Computed values

trigonal W3MoS2Se4Te2 (P3m1) | HSE06+D3(BJ) (remark: doubtful) | computed widest gap near the Fermi level: 0.328 eV
stannite-type Cu2ZnSnSe4 | LC-ωPBE | computed widest gap near the Fermi level: 5.389 eV | computed gap between filled and empty levels: 5.389 eV; vs experiment: Cu2ZnSnSe4 (I-4): band gap 1.0 eV
ZnS (P3m1), Ge substituting for Zn (site 2 of 8), 12.5% Ge | N12-SX (remark: doubtful: the cells may differ in a second way, such as a distortion that only some of them made, so their differences needn't come from the stated change) | computed widest gap near the Fermi level: 2.354 eV | computed gap between filled and empty levels: 2.354 eV; vs experiment: undoped ZnS (zincblende, F-43m): band gap 3.7 eV (300 K)
PbI2, Ag-for-Pb substitution (Ag_Pb) in a sheet, 1 in every 12 substituted | HSE06 hybrid DFT (remark: doubtful: the run may have ended in a false, metastable or unconverged electronic or spin state) | computed widest gap near the Fermi level: 2.525 eV | computed gap between filled and empty levels: 0.734 eV | largest spin moment on one atom: 0.178 μB
monoclinic Mg3CdZn2Se6 (Cm), neutral Cd-on-Zn antisite defect (Cd_Zn) (site 2 of 2), supercell of 36 atoms | HSE06 hybrid DFT | computed widest gap near the Fermi level: 2.548 eV | computed gap between filled and empty levels: 2.548 eV
orthorhombic SiO2 (Cmc21), N-for-O substitution (N_O) (site 2 of 5), 1 in every 16 substituted | vdW-DF-C09 | computed widest gap near the Fermi level: 5.224 eV | computed gap between filled and empty levels: 0.532 eV; vs experiment: undoped SiO2 (amorphous): band gap 8.9 eV (approximate)
CaSbO4 (P-1) | HSE06 hybrid DFT | computed widest gap near the Fermi level: 4.538 eV | computed gap between filled and empty levels: 4.538 eV
orthorhombic GaAl7N8 (Fmm2) | HSE06 hybrid DFT | computed widest gap near the Fermi level: 4.346 eV | computed gap between filled and empty levels: 4.346 eV
monoclinic MgCu2SiSTe3 (Cm), Sb-for-Te substitution (Sb_Te) (site 1 of 2), 1 in every 12 substituted | MGGAC | computed widest gap near the Fermi level: 1.451 eV | computed gap between filled and empty levels: 0.000 eV
rock-salt MgO | r2SCAN meta-GGA | computed widest gap near the Fermi level: 5.730 eV | computed gap between filled and empty levels: 5.730 eV; vs experiment: band gap 7.5 eV (rocksalt, approximate value)
rhombohedral Ca2RuAgO6 (R3), Sr-for-Ca substitution (Sr_Ca) (site 1 of 2), 1 in every 14 substituted | HISS (remark: doubtful: the cell isn't fully relaxed) | computed widest gap near the Fermi level: 1.775 eV | computed gap between filled and empty levels: 1.775 eV | net spin moment of the cell: 7 μB | largest spin moment on one atom: 1.782 μB
SrSiO3 (P-1), H substituting for O (site 7 of 9), 1 in 18 | r2SCAN meta-GGA | computed widest gap near the Fermi level: 5.178 eV | computed gap between filled and empty levels: 0.000 eV
orthorhombic CuGeO3 (Pmma), Al substituting for Cu, 1 in 8 | HSE06+D3(BJ) (remark: not the ground state; doubtful: the moment doesn't fit the electron count, so bands are partly filled on this k-mesh) | computed widest gap near the Fermi level: 2.888 eV | computed gap between filled and empty levels: 0.000 eV | net spin moment of the cell: 6.25 μB | largest spin moment on one atom: 0.779 μB; vs experiment: undoped CuGeO3 (orthorhombic chain germanate, Pmma): band gap 3.5 eV (optical absorption)
Pt3TeS5, neutral vacant Pt site (Va_Pt) (next to 5 S and 1 Te) in a sheet, supercell of 27 atoms | HSE03 | computed widest gap near the Fermi level: 0.827 eV | computed gap between filled and empty levels: 0.827 eV
rhombohedral ThNF (R-3m), Ce-for-Th substitution (Ce_Th), 1 in every 8 substituted | HISS | computed widest gap near the Fermi level: 2.898 eV | computed gap between filled and empty levels: 2.898 eV; vs experiment: undoped ThNF (R-3m): band gap 3.0 eV (approximate experimental value)
cubic perovskite KTaO3, Zn-for-Ta substitution (Zn_Ta), 1 in every 8 substituted | PBEsol0 | computed widest gap near the Fermi level: 3.138 eV | computed gap between filled and empty levels: 0.000 eV; vs experiment: undoped KTaO3 (Pm-3m): band gap 3.6 eV (powder, diffuse reflectance absorption spectroscopy)
rhombohedral Rb2FeSe2O6 (R-3m), neutral O self-interstitial (O_i), supercell of 44 atoms | r2SCAN+rVV10 | computed widest gap near the Fermi level: 0.551 eV | computed gap between filled and empty levels: 0.000 eV
orthorhombic Zn2InPN4 (Pmn21), Fe-for-Zn substitution (Fe_Zn), 1 in every 8 substituted | DSH | computed widest gap near the Fermi level: 2.855 eV | computed gap between filled and empty levels: 2.855 eV | net spin moment of the cell: 4 μB | largest spin moment on one atom: 3.557 μB
α-NiMoO4 (C2/m), Pt substituting for Mo (site 1 of 2), 1 in 4 | r2SCAN+rVV10 | computed widest gap near the Fermi level: 0.733 eV | computed gap between filled and empty levels: 0.000 eV; vs experiment: undoped NiMoO4 (C2/m): optical gap 2.81 eV (powder, UV-Vis diffuse reflectance)
monoclinic Hg3Zn12S3As2Se10 (Cm), distant dopant pair | HSE06 hybrid DFT | computed widest gap near the Fermi level: 1.240 eV | computed gap between filled and empty levels: 0.000 eV
orthorhombic Mg3CrN4 (Pmn21) | HISS | computed widest gap near the Fermi level: 3.434 eV | computed gap between filled and empty levels: 3.434 eV
orthorhombic NaCaVO4 (Cmcm) | DD-RSH-CAM | computed widest gap near the Fermi level: 7.699 eV | computed gap between filled and empty levels: 7.699 eV
GaAlSe3, neutral Al-on-Ga antisite defect (Al_Ga) in a sheet, supercell of 30 atoms | HSE03 | computed widest gap near the Fermi level: 2.533 eV | computed gap between filled and empty levels: 2.533 eV
orthorhombic FrRbMnF5 (Pmmm), Fe-for-Mn substitution (Fe_Mn), 1 in every 4 substituted | RS-DDH | computed widest gap near the Fermi level: 6.563 eV | computed gap between filled and empty levels: 6.563 eV | net spin moment of the cell: 1 μB | largest spin moment on one atom: 4.376 μB